compound & symmetry & case & theory & remark & result & experiment \\
\hline
rhombohedral ordered RuGe$_{0.25}$Si$_{0.75}$ & R3 & - & MACE-MPA-0 (machine-learned potential) & - & average volume per atom 14 A^3/atom & - \\
orthorhombic ZnIn$_2$O$_4$ & Pnma & at 3 GPa & HSE06@PBE & - & computed VBM–CBM gap 2.2 eV & - \\
GeSe & - & isolated sheet, +3% biaxial strain in its plane & GGA-PBE & - & CBM effective mass 0.25 m_0 & - \\
trigonal Mg$_2$SiO$_4$ & P$\bar{3}$m1 & -1% uniaxial strain along [0001] & GGA-PBEsol & - & a-axis lattice constant 5.963 Å; c lattice constant 4.743 Å; crystallographic density D$_x$ 3.200 g/cm3; mean NN distance 1.770 Å; shortest Si nearest-neighbour distance 1.618 Å; first-shell Si bond distance (max.) 1.662 Å & unstrained Mg2SiO4 (forsterite, Pnma): density = 3.22 g/cm³ (specific gravity) \\
trigonal PbCdSSe & P3m1 & +1% uniaxial strain along [11-20] & GGA-PBEsol & - & average volume per atom 25 A^3/atom & - \\
cubic RbCdF$_3$ & Pm$\bar{3}$m & -2.25% biaxial strain in the (110) plane & RPBE & - & CBM effective mass 0.45 m_0 & - \\
SnGe3O8 & Cmmm & - & HSE06@PBE & - & computed VBM–CBM gap 3.0 eV & - \\
nitratine (NaNO$_3$) & - & at 1.5 GPa & PW91 & - & computed minimum direct band gap 3.316 eV & - \\
FeCo7 & P-6m2 & - & GGA-PBEsol & - & computed VBM–CBM gap 0.0 eV & - \\
high quartz (SiO$_2$) & - & - & PBE0@PBE & - & computed minimum direct band gap 8.398 eV & SiO2 (P42/mnm): optical gap = 8.75 eV (single crystal, 290 K, optical absorption threshold) \\
tetragonal CdCuO$_2$ & P4/mmm & - & GGA-PBE & - & ΔE$_f$ -0.7 eV per atom & - \\
rhombohedral Ba$_2$PCl & R$\bar{3}$m & +3% uniaxial strain along [1-100] & LDA & - & ΔE vs. the undeformed cell 4.205 meV per atom; uniaxial stress σ (positive in tension) 1.440 GPa & - \\
hexagonal ThZn$_2$ & P6/mmm & - & GGA-PBEsol & - & ΔE$_f$ -0.3 eV per atom & - \\
Sc4YAlN6 & C2 & - & GGA-PBE & doubtful & CBM effective mass 0.26 m_0 & - \\
CoAg3 & Pmm2 & - & PET-OMat-S (machine-learned potential) & without LO-TO splitting & maximum zone-center phonon frequency (no LO-TO splitting) 183 cm-1 & - \\
β-Si$_3$N$_4$ & - & +3.6% uniaxial strain along [1-100] & GGA-PBE & - & c lattice constant 2.916 Å; crystallographic density D$_x$ 3.076 g/cm3; mean NN distance 1.753 Å; shortest N nearest-neighbour distance 1.749 Å; first-shell N bond distance (max.) 1.776 Å; average lateral strain -0.929 % & unstrained Si3N4 (β, P63/m): a = 7.607, c = 2.911 Å, density = 3170 kg/m³, or 3.17 g/cm³ \\
monoclinic Hf$_2$W$_5$N$_7$ & C2/m & - & GGA-PBE & - & ΔE$_f$ -0.4 eV per atom & - \\
tetragonal CaSnO$_3$ & P4mm & - & LDA & - & computed VBM–CBM gap 1.7 eV & CaSnO3 (perovskite, Pnma): optical gap = 4.44 eV \\
orthorhombic PbSi$_2$Ge$_3$ & C222 & - & PW91 & doubtful: it includes the strain energy of another functional's geometry & energy relative to the I$\bar{4}$m2 ordering -0.793 meV per atom & - \\
trigonal Ce$_2$LaO$_3$ & P$\bar{3}$m1 & - & GGA-PBE & doubtful & DOS within ~0.2 eV of E$_F$ 1.211 states/eV per atom & - \\
In3Al3AsSb5 & Pm & - & PBE+D4 & doubtful: it includes the strain energy of another functional's geometry & ΔE$_f$ -0.1 eV per atom & - \\
hexagonal WS$_2$ & P6$_3$/mmc & - & PBE+D3(BJ) & - & average volume per atom 17 A^3/atom & volume = 17.68 Å³/atom (diffraction) \\
trigonal TiSiC$_2$ & P3m1 & - & GW (G0W0 from PBEsol) & - & computed minimum direct band gap 1.844 eV & - \\
Ge2N2O & Cmc21 & +0.8% biaxial strain in the (001) plane & GGA-PBEsol & - & a-axis lattice constant 9.414 Å; lattice parameter b 5.830 Å; c lattice constant 5.118 Å; crystallographic density D$_x$ 4.475 g/cm3; first-shell Ge bond distance (max.) 1.840 Å; lattice strain Δd/d$_0$ of the (001) planes -0.168 % & Ge2N2O (Cmc21): a = 9.312, b = 5.755, c = 5.105 Å (diffraction, on the paper's own axes) \\